Simulation summary

| crystal | symmetry | case | theory | remark | highest-frequency Γ mode without LO–TO splitting [cm⁻¹] | measured |
|---|---|---|---|---|---|---|
| thortveitite-type cobalt pyroarsenate | - | under an applied pressure of 10 GPa | HSE06 | without LO-TO splitting | 1081 | - |
| titanium(IV) nitride | R-3m | at the lattice parameters of Hf3N4 | PBEsol | without LO-TO splitting | 556 | - |
| NbTaV | Imma | +3% shear strain between [100] and [001] | r2SCAN | without LO-TO splitting | 330 | - |
| LaCu2BiO2Se2 | P4mm | (100) in-plane biaxial strain of +1.5% | r2SCAN | without LO-TO splitting | 425 | - |
| InGaV2O8 | C2/m | - | PBEsol | without LO-TO splitting | 939 | - |
| Ti2TaW5 | C2/m | (001) in-plane biaxial strain of +3% | r2SCAN | without LO-TO splitting | 294 | - |
| yttrium oxytelluride | I4/mmm | under an applied pressure of 10 GPa | r2SCAN | without LO-TO splitting | 567 | - |
| ZrAgCu | I4mm | - | BEEF-vdW | without LO-TO splitting | 198 | - |
| Ca3HgZn2Te6 | P3m1 | - | PBEsol | without LO-TO splitting | 238 | - |
| CsSrH2F | P4/mmm | - | PBEsol | without LO-TO splitting | 1049 | - |
| ordered Ga0.5Al0.5Bi | I-42d | - | PET-OMat-S (machine-learned potential) | without LO-TO splitting | 269 | - |
| Ag3VTe4 | P-43m | (110)-plane biaxial strain: +2%, cell clamped out of plane | PBEsol | without LO-TO splitting | 258 | - |
| ZrPd2In | Fm-3m | - | PET-OMAD-S (machine-learned potential) | without LO-TO splitting | 164 | - |
| corundum-type V2O3 | R-3c | -1.2% biaxial strain in the (10-10) plane | PET-OMat-S (machine-learned potential) | without LO-TO splitting | 666 | - |
| lithium thioindate | P-4m2 | - | PBEsol | without LO-TO splitting | 380 | LiInS2 (Pna21): highest zone-centre phonon 400.4 cm⁻¹ (single crystal, polarized infrared reflectivity fit) |
| HfIr5Al4 | P4/mmm | - | SevenNet-0 (machine-learned potential) | without LO-TO splitting | 382 | - |